Simulation summary

C4H4GaI3N2 [P-1], at 2 GPa by r2SCAN-L → calculated Eg 2.19 eV
orthorhombic BiNS2F6 [#65], [100], [010] shear strain component = +2.25% by HSE06+D3 → average nearest-neighbour interatomic distance 1.840 Å, shortest center-to-vertex distance in the F coordination polyhedron 1.989 Å, first-shell F bond distance (max.) 2.004 Å
monoclinic C15H7Cl2N4O2 [#14], at a pressure of 0.5 GPa by HSE12s → calculated Eg 0.48 eV
cubic Na9PTe3 [#221] by DD-RSH-CAM → calculated lowest direct band-gap energy E_dir 1.832 eV
tetragonal Mg3Lu4Al [#123] by r²SCAN → density of electronic states g(E) within roughly 0.2 eV on either side of the Fermi level 0.718 states/eV per atom
trigonal Au2Pt7 [#162] by MACE-MPA-0 (machine-learned potential) (remark: without LO-TO splitting) → top zone-centre optical mode 145 cm⁻¹
face-centered cubic Ag by GGA-PBEsol → cell volume per atom 16.6 Å3/atom; vs measured: volume = 17.05 Å³/atom (293 K, diffraction)
trigonal PdCo7Ge4 [#164] by HSE → calculated Eg 0.00 eV
rhombohedral GeBi2Se2Te2 [#166], at a pressure of 6 GPa by r2SCAN+rVV10 → calculated Eg 0.00 eV
Fe2Ir2Co2GaSi [P-4m2] by GGA-PBEsol (remark: doubtful) → magnetocrystalline anisotropy per atom (positive favours an easy axis over an easy plane) -0.010 meV atom⁻¹, magnetocrystalline anisotropy energy density (positive for an easy axis) -0.133 MJ/m³
tetragonal SrZrSb [#139] by HSE → calculated Eg 0.00 eV
rhombohedral La3InTe6 [#160] by rev-vdW-DF2 → me* 0.41 mₑ
monoclinic C6H4S4 [#14] by HSE06+D3(BJ) → calculated Eg 2.20 eV
B2ClBr5 [Pm] by PET-MAD-S 1.6+D3(BJ) (machine-learned potential) → Voigt–Reuss–Hill shear modulus 4.39 GPa, isotropic Young's modulus in the Voigt–Reuss–Hill (VRH) scheme 11.15 GPa, Poisson's ratio νH in the Hill approximation 0.270
Sb2STe2 [P2/m], +1% uniaxial strain along [010] by HSE06+D3 → first-shell Sb bond distance (max.) 3.219 Å, mean transverse strain ε_trans -0.322 %
monoclinic YScTl2S4 [#10] by PET-OMAD-S (machine-learned potential) → lowest optical phonon frequency at Γ (imaginary shown as negative) 31.05 cm⁻¹
IrSn2 [Fm-3m], +1.6% biaxial strain in the (001) plane by LAK → density of electronic states g(E) within roughly 0.2 eV on either side of the Fermi level 0.389 states/eV per atom, ⟨vF⟩ 8.102 10⁵ m/s
tetragonal FeRh4ZnSn2 [#123] by PBEsol+DMFT (remark: not the ground state) → max. long-lived d moment (PM state) 2.903 Bohr magnetons, largest instantaneous d-shell magnetic moment 3.027 Bohr magnetons
hexagonal UIr3B2 [#191], +1% [0001] uniaxial strain by r²SCAN (remark: doubtful) → lowest optical phonon frequency at Γ (imaginary shown as negative) 61.36 cm⁻¹
hexagonal TaCo3B2 [#191] by GGA-PBEsol → density of electronic states g(E) within roughly 0.2 eV on either side of the Fermi level 0.495 states/eV per atom, Voigt–Reuss–Hill shear modulus 177.3 GPa, isotropic Young's modulus in the Voigt–Reuss–Hill (VRH) scheme 445.9 GPa, C11 531.3 GPa, C12 144.5 GPa, C13 233.6 GPa
tetragonal Sr2Ca2Sb2Te [#139] by BEEF-vdW → calculated lowest direct band-gap energy E_dir 0.577 eV
trigonal HfZrGeSe6 [#156] by PET-OMat-S (machine-learned potential) → ΔEf -0.62 eV/atom
tetragonal Zr2GeBiTe2 [#115] by r2SCAN+D3(BJ) → ΔEf -0.75 eV/atom
rhombohedral Sn7S3SeTe3 [#160] by SevenNet-0 (machine-learned potential) → Voigt–Reuss–Hill shear modulus 12.47 GPa, isotropic Young's modulus in the Voigt–Reuss–Hill (VRH) scheme 33.22 GPa, C11 60.62 GPa, C12 23.96 GPa, C13 26.26 GPa, C33 33.88 GPa
monoclinic SiBiS [#12], cell parameters taken from GeBiS by r2SCAN+rVV10 → average nearest-neighbour interatomic distance 2.353 Å, average Si-site bond length (2 nearest neighbors) 2.174 Å
cubic LaFeO3 [#221] by GGA-PBEsol → density of electronic states g(E) within roughly 0.2 eV on either side of the Fermi level 0.481 states/eV per atom, spin polarization P close to the Fermi level -62.68 %, largest local spin magnetic moment μ_spin 2.247 Bohr magnetons; vs measured: LaFeO3 (Pnma): ordered moment = 4.65 μB (for Fe, 43 K, neutron powder diffraction)
monoclinic Rb2NbBr2I4 [#12], +1.5% [100] uniaxial strain by r²SCAN → density of electronic states g(E) within roughly 0.2 eV on either side of the Fermi level 1.028 states/eV per atom
Bi2O2Te [I4/mmm] by HSE → cell volume per atom 20.1 Å3/atom
tetragonal Cu4NiAl5 [#123] by PET-OMat-S (machine-learned potential) → cell volume per atom 12.9 Å3/atom
monoclinic Ti2Ta2Nb2C3 [#12], -0.75% [100] uniaxial strain by SevenNet-0 (machine-learned potential) → cell volume per atom 13.9 Å3/atom
rhombohedral Pb7SSe4Te2 [#166], +0.8% [11-20] uniaxial strain by r²SCAN (remark: doubtful) → mh* (harmonic average over directions) 0.140 mₑ
monoclinic Mg3Nb2O8 [#12] by WC (remark: doubtful: it includes the strain energy of another functional's geometry) → ΔEf -2.75 eV/atom